Calculated properties

Task: estimate the DFT-HSE06 result for a (001)-oriented cesium ozonide surface (P2_1/c, #14) (thickness t = 7.7 Å).
Answer: E_vac − E_CBM 3.35 eV

Task: estimate the DSH result for wolframite-type scandium tantalate (P2/c, #13).
Answer: calculated largest energy gap near the Fermi level 7.004 eV and calculated ε(lowest unoccupied) − ε(highest occupied) 7.004 eV

Q: What does DFT-PBEsol give for Br_Cl (site 1 of 4) in β-copper(I) tetrachloroaluminate (1/16 substitution)?
A: The calculated largest energy gap near the Fermi level is 2.659 eV and the calculated ε(lowest unoccupied) − ε(highest occupied) is 2.659 eV.
As measured, undoped CuAlCl4 (P-42c) has an optical gap of 4.39 eV (powder, diffuse reflectance).

Q: What does r2SCAN+SOC give for a (110)-oriented SrHN surface (I4mm, #107) (thickness t = 10.6 Å)?
A: The E_vac − E_CBM is 1.02 eV.

Task: estimate the DFT-HSE06 result for a (010)-oriented MgCu2In2S5 surface (Cm, #8) (thickness t = 7.9 Å).
Answer: calculated minimum vertical band gap 1.752 eV

Task: estimate the DFT-r2SCAN result for YIn15P16 (Im-3m, #229).
Answer: length of lattice vector a 11.02 Å

Task: estimate the DFT-HSE06 result for Ir4Ag2Rh (Cmcm) (remark: doubtful: it includes the strain energy of another functional's geometry).
Answer: mixing energy relative to Ir4Rh3 and Ir4Ag3 in the I4/mmm structure 144.2 meV/atom

Q: What does DFT-r2SCAN give for a (101)-oriented VIr2 surface (I4_1/amd, #141) (thickness t = 11.2 Å)?
A: The density of states N(E) averaged over approximately EF ± 0.2 eV is 0.738 states/eV per atom, the spin polarization near EF is 18.72 % and the largest atomic spin magnetic moment is 1.016 μB.

Q: What does DFT-r2SCAN give for a (10-10)-oriented MoCo5 surface (P-62m, #189) (thickness t = 11.3 Å) (remark: doubtful)?
A: The surface energy per unit area is 2.63 J/m^2.

Q: What does DFT-r2SCAN give for Mg3Y3RhAgAu (P-6)?
A: The calculated energy band gap is 0.00 eV.

Task: estimate the r2SCAN+SOC result for Mo substituting for Ti (site 1 of 2) in D024 TiPt3 (P63/mmc) (1 in 8) (remark: doubtful: it includes the strain energy of another functional's geometry).
Answer: substitution energy 2.85 eV

Task: estimate the DFT-r2SCAN result for N_O in Mg2HfO4 (Fd-3m, #227) (with 12.5% nitrogen).
Answer: net spin magnetization integrated over the cell 1 μB

Q: What does r2SCAN+rVV10 give for Co substituting for Cu in CuO (P42/mmc) (1 in 16)?
A: The density of states N(E) averaged over approximately EF ± 0.4 eV is 0.289 states/eV per atom, the spin polarization near EF is -6.64 %, the net spin magnetization integrated over the cell is 1.24 μB and the largest atomic spin magnetic moment is 1.374 μB.

Task: estimate the DFT-HSE06 result for a (101)-oriented Y6In3O2 surface (I4/mmm, #139) (thickness t = 9.1 Å).
Answer: electron work function 2.66 eV

Q: What does HSEsol give for CaYPt2 (Fm-3m)?
A: The density of states N(E) averaged over approximately EF ± 0.4 eV is 0.362 states/eV per atom.

Task: estimate the DFT-HSE06 result for a (010)-oriented KHfO3 surface (C2/c, #15) (thickness t = 11.4 Å).
Answer: calculated energy band gap 0.97 eV

Q: What does sX-LDA give for a thin film exposing the (10-10) face of Rb2NaRhBr6 (~13 Å thick, indexed on the ordered crystal's axes)?
A: The E_vac − E_CBM is 3.57 eV.

Task: estimate the mBEEF result for V_Au× in AuCu2InS4 (I-42m, #121) (32-atom host supercell, chemical potentials taken from the elemental phases) (remark: doubtful: it includes the strain energy of another functional's geometry).
Answer: formation energy E_f 0.89 eV

Q: What does DFT-HSE06 give for a freestanding sheet of SnInS2Br (P2_1/m, #11) (1 monolayer)?
A: The ionization potential is 6.68 eV.

Q: What does DFT (LDA) give for Hf_In in rock-salt indium phosphide (Fm-3m, #225) (with 12.5% hafnium)?
A: The density of states N(E) averaged over approximately EF ± 0.4 eV is 0.375 states/eV per atom.

Task: estimate the DFT-r2SCAN result for a (11-20)-oriented Zr4C2SbS surface (P-6m2, #187) (thickness t = 5.1 Å).
Answer: density of states N(E) averaged over approximately EF ± 0.2 eV 0.450 states/eV per atom

Task: estimate the PET-MAD-S 1.6 (machine-learned potential) result for a (001)-oriented FeB-type zirconium monogermanide surface (thickness t = 10.7 Å).
Answer: surface energy per unit area 1.38 J/m^2

Task: estimate the DFT-r2SCAN result for a (110)-oriented BaAgSbSe3 surface (P2_1/m, #11) (thickness t = 11.3 Å).
Answer: ionization potential 4.40 eV

Task: estimate the BEEF-vdW result for a (100)-oriented La2Ir2Cu surface (Immm, #71) (thickness t = 4.3 Å).
Answer: electron work function 2.87 eV

Q: What does DFT-HSE06 give for Ir_W in alpha-tungsten(VI) oxide (P4/ncc, #130) (1/8 substitution) (remark: doubtful: it includes the strain energy of another functional's geometry)?
A: The substitution energy is 7.96 eV.

Q: What does SCAN give for Bi substituting for Se in a sheet of GaSe (1 in 18) (remark: doubtful)?
A: The electron work function is 5.66 eV.

Q: What does DFT-r2SCAN give for the (100) surface of SrAu2ZnSn (I-4m2) (8.8 Å film)?
A: The calculated energy band gap is 0.00 eV.

Q: What does DFT-r2SCAN give for Si_P (next to 2 Nb and 4 Ta) in ordered Ta0.5Nb0.5As0.5P0.5 (P1, #1) (1/12 substitution)?
A: The length of lattice vector a is 3.392 Å, the unit-cell parameter b is 3.398 Å, the unit cell dimension c is 17.55 Å, the average distance from the dopant site to its 6 nearest neighbors is 2.586 Å and the change in average atomic volume is 0.285 %.

Q: What does DFT-HSE06 give for a (10-10)-oriented K2AgVCl6 surface (P-3m1, #164) (thickness t = 5.9 Å)?
A: The ionization potential is 6.32 eV.

Q: What does TPSS give for Sn_Pb× (next to 6 S) in Pb4SnS4Se (C2/m, #12) (periodic cell with 30 atoms) (remark: doubtful: the cells may differ in a second way, such as a distortion that only some of them made, so their differences needn't come from the stated change)?
A: The calculated largest energy gap near the Fermi level is 0.383 eV and the calculated ε(lowest unoccupied) − ε(highest occupied) is 0.383 eV.

Task: estimate the DFT-HSE06 result for P_N (next to 1 Ge and 3 Si) in ordered Sn0.5GeSi1.5N4 (R-3m, #166) (1/16 substitution).
Answer: calculated largest energy gap near the Fermi level 1.751 eV and calculated ε(lowest unoccupied) − ε(highest occupied) 1.751 eV

Q: What does DFT-HSE06 give for Mn_Ru in RuIr2Cu2Al4 (C2, #5) (1/4 substitution)?
A: The substitution energy is -0.31 eV.